Simulation summary

Ge3Si (Pm), neutral Ge vacancy (site 3 of 12), 64-atom cell / GFN1-xTB (tight binding) / calculated gap between the highest occupied and lowest unoccupied levels 0.000 eV
Pb5STe4 (R-3m) / GGA-PBEsol / frequency of the lowest Γ-point optical mode (negative values denote imaginary frequencies) 30.49 1/cm
CaIrO3-type MgGeO₃, In_{Ge}, 25% In / GGA-PBEsol / total magnetic moment per cell 1 μB / maximum atom-resolved spin moment 0.198 μB
monoclinic In₃Y₅ (C2/c), Zr_{Y} (6-fold site), 1 in 20 / r2SCAN+D3(BJ)-ATM (remark: doubtful: the average over energy may be far from the value at the Fermi level itself, and can even change the other way) / DOS near EF (about ±0.4 eV) 0.797 states/eV per atom
tetragonal FeSi₂ (P4/mmm) / r²SCAN / average volume per atom 12 A^3/atom; vs observed: volume = 12.47 Å³/atom (diffraction)
BaPdSn (P213) / BLYP / DOS near EF (about ±0.4 eV) 0.377 states/eV per atom
tetragonal AlMn₂Si (P4/mmm), (110) facet, 8.1 Å film / HISS (remark: doubtful) / E_vac − EF 4.5 eV
rhombohedral AlCo₃Sc₂ (R3̄m) / HSE06 / DOS near EF (about ±0.4 eV) 0.654 states/eV per atom
CaIrNiP2 (I-4m2), C substituting for P, 1 in 10 / LDA (remark: doubtful: it includes the strain energy of another functional's geometry) / energy of substitution 2.5 eV
Rb4SSe (P4/mmm) / LDA / calculated Eg (direct) 1.632 eV
hexagonal Zn₂Ag (P6₃/mmc) / r²SCAN (remark: doubtful: the k-mesh, or the interpolation on it, may be too coarse) / a-axis lattice constant 5.087 Å / lattice constant c 8.037 Å
Nb2WMoSe8 (P3m1), V substituting for Nb (site 1 of 2), 1 in 8 / HSE06 / total magnetic moment per cell 0.017 μB / maximum atom-resolved spin moment 1.748 μB
trigonal AlInSrGe₂ (P3m1), (112̄0) facet, 8.7 Å film / optB88-vdW / ionization energy 3.8 eV
Al₂Ir₆B, (111) thin film, about 9 Å thick (on the ordered crystal's own axes), with In for the outermost Al / HSE06 / DOS near EF (about ±0.2 eV) 0.587 states/eV per atom
Cs6GaBAs4 (C2) / PBEsol+D3(BJ) (remark: doubtful) / hole effective mass mh* harmonically averaged over directions 1.231 mₑ
Y5CuTe4 (I4/m) / BEEF-vdW / DOS near EF (about ±0.4 eV) 0.597 states/eV per atom